Calculated properties

crystal & space group & system & method & remark & result & experimental value \\
\hline
chalcopyrite ZnSnSb$_2$ & - & - & r²SCAN-L & doubtful: the gap is so narrow that the bands may be crossed or inverted & calculated E$_g$ 0.08 eV & band gap 0.4 eV \\
GdPt$_3$Ge & P4mm, #99 & - & GGA-PBEsol & without LO-TO splitting & highest Γ-point phonon frequency 301 cm^-1 & - \\
BiFeO3 & P4mm & -1.5% uniaxial strain along [100] & rev-vdW-DF2 & - & max. atomic spin moment m$_s$ 3.653 μ_B; elastic strain energy 1.368 meV per atom; stress along the uniaxial loading direction (positive for tension) -2.117 GPa & unstrained BiFeO3 (perovskite, R3c): ordered moment 3.7 μB (for Fe, neutron diffraction) \\
BaLuP$_2$O$_8$ & P$\bar{3}$m1, #164 & +2% (0001) biaxial strain & r²SCAN+D4 & - & atomic volume 15.9 A^3/atom & - \\